DFT results

ZrVS4 (Pc), spin polarization neglected / DFT (r2SCAN) / calculated band-gap energy 0.00 eV
La2ScInO6 (P4/mmm) / DFT (PBEsol) (remark: doubtful) / direction-averaged hole mass mh (harmonic mean) 0.922 m_e
Zr3GeO8 (Pmmm) / rigid-ion Morse (force field) / lowest zone-center optical phonon frequency (negative if imaginary) -28.31 cm⁻¹
TiWAl6 (P4/mmm) / PET-OMAD-S (machine-learned potential) / arithmetic mean of the Voigt and Reuss shear moduli 62.75 GPa / Young's modulus (Voigt–Reuss–Hill average) 161.2 GPa / c11 174.7 GPa / c12 147.3 GPa / c13 57.14 GPa / c33 251.9 GPa
In2GaAlN4 (Pmm2) / DFT (PBE) / calculated band-gap energy 0.40 eV
Mg4SSeTe2 (Pm) / PET-OMAD-S (machine-learned potential) / total energy with respect to the Pmm2-ordered phase -9.281 meV atom⁻¹
Ga5AlAs6 (R3) / DFT (PBE) / cell volume per atom 23.9 Å³ per atom
GeSi2C2Sn (Imm2), under an applied pressure of 6 GPa / DFT (PBEsol) / density of states within about 0.2 eV of the Fermi energy 0.233 states/eV per atom
MgCd3Zn4O8 (P3m1), (0001) biaxial strain, ε = -1% / MACE-MPA-0 (machine-learned potential) / cell volume per atom 13.8 Å³ per atom
Fe2CoPd2Ni3 (C2/m) / rev-vdW-DF2 / density of states within about 0.2 eV of the Fermi energy 0.755 states/eV per atom / electron spin polarization in an energy window around EF -62.88 % / maximum site-projected spin moment 2.873 Bohr magnetons
GaY2BN4 (Pm) / DFT (PBE) / CBM effective mass 1.01 m_e
ordered Ge0.75Si0.25O2 (P2/m), (100) biaxial strain, ε = +1% / revTPSS / direction-averaged hole mass mh (harmonic mean) 1.354 m_e / elastic strain energy 2.309 meV atom⁻¹ / mean in-plane normal stress in the tension-positive convention 4.199 GPa
ZrSnH2 (Pmm2) / PET-OMat-S (machine-learned potential) (remark: doubtful: it relaxed to a cell whose proportions differ from the given one's by over 8%) / lowest zone-center optical phonon frequency (negative if imaginary) -62.11 cm⁻¹
cubic PbTiO3 (Pm-3m), relaxed from Pmmm / SevenNet-l3i5 (machine-learned potential) / ΔE relative to I4/m 35.72 meV atom⁻¹
ZnO (F-43m), (110) biaxial strain, ε = -3% / WC / elastic strain energy 13.91 meV atom⁻¹ / mean in-plane normal stress in the tension-positive convention -6.061 GPa
Hf5TiN6 (C2/m) / DFT (LDA) / density of states within about 0.4 eV of the Fermi energy 0.328 states/eV per atom
cinnabar (HgS), under biaxial strain of -3% in the (0001) plane, other dimensions fixed / PBE+D3(BJ) / nearest-neighbor distance averaged over all atoms 2.423 angstrom / smallest first-neighbour distance of mercury 2.423 angstrom / first-shell Hg bond distance (max.) 2.423 angstrom
cubic K2SiF6 (Fm-3m) / BLYP (remark: doubtful) / direction-averaged hole mass mh (harmonic mean) 5.234 m_e
thiospinel CuTi2S4, (001) biaxial strain, ε = +1% / MACE-MPA-0 (machine-learned potential) / elastic strain energy 1.217 meV atom⁻¹ / mean in-plane normal stress in the tension-positive convention 1.102 GPa
ω-Ta / EAM (force field) / cell volume per atom 17.4 Å³ per atom [lab value: Ta (P-421m): volume = 18.44 Å³/atom (295 K, diffraction)]
In3Ga2AlN6 (P3m1) / DFT (PBEsol) (remark: doubtful: the gap is so narrow that the bands may be inverted) / CBM effective mass 0.07 m_e
TiSnS4 (P3m1) / GW (G0W0 from PBE) / calculated band-gap energy 1.29 eV
Mo4Se5Te3 (Pm), -0.5% biaxial strain in the (001) plane / SevenNet-0+D3(BJ) (machine-learned potential) / elastic strain energy 0.582 meV atom⁻¹ / mean in-plane normal stress in the tension-positive convention -0.850 GPa
HfO2 (C2/m), (100) biaxial strain, ε = -0.8% / DFT (r2SCAN) / lattice parameter a 13.14 angstrom / b 3.918 angstrom / length of lattice vector c 6.906 angstrom / volumetric mass density 8.202 g/cm3 / nearest-neighbor distance averaged over all atoms 1.979 angstrom / smallest first-neighbour distance of oxygen 1.904 angstrom [lab value: unstrained HfO2 (tetragonal, P42/nmc): density = 10.01 g/cm³ (theoretical density)]